{"formula": "W2Ni3Si", "sg": "P63/mmc", "case": "(10-10) surface, 4.1 Å film", "xc": "GGA-PBE", "surface energy γ [J/m^2]": 2.8}
{"formula": "NiPtTi2Si2(0 1 0) surface", "sg": "#26", "case": "21.7 Å slab", "xc": "r²SCAN", "electron work function [eV]": 4.1}
{"formula": "ordered Ga0.5Al0.5N", "sg": "#8", "xc": "HSE06@PBE", "calculated E_gap [eV]": 4.0}
{"formula": "L10 NiFe", "sg": "P4/mmm", "case": "(110) surface, 8.7 Å film", "xc": "GGA-PBE", "magnetic moment [μB per atom]": 1.7}
{"formula": "Cd3Zn2Se4Te", "sg": "Cm", "xc": "GGA-PBE", "cell length a [Å]": 14.22, "b-axis lattice constant [Å]": 4.312, "c-axis lattice parameter [Å]": 10.58, "theoretical density [g cm⁻³]": 5.337, "mean nearest-neighbour (NN) spacing [Å]": 2.582, "β (conventional cell) [degrees]": 119.0}
{"formula": "Si3C(11-20) surface", "sg": "#160", "case": "16.5 Å slab", "xc": "r²SCAN", "surface energy γ [J/m^2]": 0.8}
{"formula": "SnSSe", "sg": "#8", "case": "isolated sheet, 1-layer", "xc": "r2SCAN+D3(BJ)", "remark": "doubtful", "E_vac − E_VBM [eV]": 6.5}
{"formula": "TiPtSe4", "sg": "P-3m1", "case": "neutral Se vacancy (next to 3 Pt), 24-atom cell, from the pure elements", "xc": "PET-OMat-S (machine-learned potential)", "remark": "doubtful: it includes the strain energy of another functional's geometry", "formation enthalpy [eV]": 1.5}
{"formula": "FeAl", "sg": "Pm-3m", "case": "(110) surface, 10.3 Å film", "xc": "DFT-LDA", "remark": "doubtful: it includes the strain energy of another functional's geometry", "surface energy γ [J/m^2]": 2.6}
{"formula": "skutterudite RhSb3", "xc": "PET-OMat-S+D3(BJ) (machine-learned potential)", "cell volume per atom [Å³/atom]": 25, "expt.": "volume 24.59 Å³/atom (diffraction)"}
{"formula": "CdZrCSe", "sg": "P3m1", "case": "(11-20) surface, 4.0 Å film", "xc": "PBE0@PBE", "calculated E_gap [eV]": 2.9}
{"formula": "WTiCN", "sg": "#156", "xc": "GGA-PBEsol", "DOS within ~0.4 eV of E_F [states/eV per atom]": 0.373, "spin polarisation near the Fermi level [%]": -4.96, "max. atomic spin moment m_s [μB]": 0.414}